compound; symmetry; measured; method; result
cubic ordered Hf0.5Zr0.5Co; Fm-3m, no. 225; -; DFT (PBEsol); "density ρ 10.57 g/cc; DOS(EF) 1.06 per eV per atom"
tetragonal Mn2PCl; P4mm, no. 99; -; r²SCAN+rVV10; magnetic moment 0.00 Bohr magnetons per atom
monoclinic Ga2CuSe3Cl; Cm, no. 8; -; DD-r²SCANH with spin-orbit coupling; calculated bandgap 1.96 eV
tetragonal Be4SrBaAs4; P4/mmm, no. 123; -; HSE06 hybrid DFT; calculated direct gap Eg^dir 0.73 eV
rhombohedral Au3K2CsSb2; R-3m, no. 166; -; r²SCAN+rVV10; ΔHf -0.54 eV atom⁻¹
orthorhombic CrLaSe3; Cmcm, no. 63; -; r2SCAN meta-GGA; calculated bandgap 0.43 eV
SrCa2Br6; Pbcn; -; r²SCAN+rVV10; volume per atom 32.3 Å^3/atom
Mg2UN2; P-3m1; -; r2SCAN meta-GGA; calculated bandgap 0.00 eV
tetragonal CdNaCsTe2; I-4m2, no. 119; -; r²SCAN+rVV10; magnetic moment 0.00 Bohr magnetons per atom
orthorhombic BN; Fmm2, no. 42; BN (hexagonal (h-BN), P63/mmc): smallest direct gap 6.4 eV (film, 300 K, photocurrent spectroscopy); HSE06 hybrid DFT; calculated direct gap Eg^dir 5.94 eV
monoclinic BiLuCl6; P21/m, no. 11; -; r²SCAN+rVV10; ΔHf -1.91 eV atom⁻¹
orthorhombic NiTi2P2; Cmc21, no. 36; -; r2SCAN meta-GGA; ΔHf -1.05 eV atom⁻¹